Simulation summary

InNb<sub>2</sub>C MAX phase / GGA-PBEsol / phonon-limited resistivity at 300 K 21 μΩ cm
hexagonal close-packed Re, at 5 GPa / r²SCAN / phonon-limited resistivity at 300 K 14 μΩ cm; vs expt.: Re (P63/mmc) at ambient pressure: resistivity 19.14 μΩ cm (293 K)
BaNi2P2 (I4/mmm) / GGA-PBEsol / phonon-limited resistivity at 300 K 30 μΩ cm
Heusler AlRu<sub>2</sub>Ti (Fm-3m) / r²SCAN / phonon-limited resistivity at 300 K 24 μΩ cm
phi-In<sub>2</sub>Ag (I4/mcm) / GGA-PBEsol / phonon-limited resistivity at 300 K 10 μΩ cm
CsCl-type OsZr / GGA-PBEsol / phonon-limited resistivity at 300 K 4 μΩ cm
beta-LiAl (Fd-3m), -1% uniaxial strain along [110] / GGA-PBEsol (remark: doubtful: the k-mesh, or the interpolation on it, may be too coarse) / phonon-limited resistivity at 300 K 34 μΩ cm; vs expt.: unstrained LiAl (Fd-3m): resistivity 21 μΩ cm (295 K)
TaGeSi (P4/nmm) / GGA-PBEsol / phonon-limited resistivity at 300 K 10 μΩ cm; vs expt.: TaGeSi (P6222): resistivity 60 μΩ cm (298 K)
rock-salt ScSb (Fm-3m), at 6 GPa / GGA-PBEsol / phonon-limited resistivity at 300 K 13 μΩ cm
IrRu<sub>2</sub> (P-3m1) / GGA-PBEsol / phonon-limited resistivity at 300 K 8 μΩ cm
Pd (Fm-3m), +2.4% uniaxial strain along [001], other dimensions held / r²SCAN / phonon-limited resistivity at 300 K 11 μΩ cm; vs expt.: unstrained Pd (fcc, Fm-3m): resistivity 10.8 μΩ cm (273 K)
GaAlAu (F-43m), 1 + 1 superlattice / r²SCAN / phonon-limited resistivity at 300 K 7 μΩ cm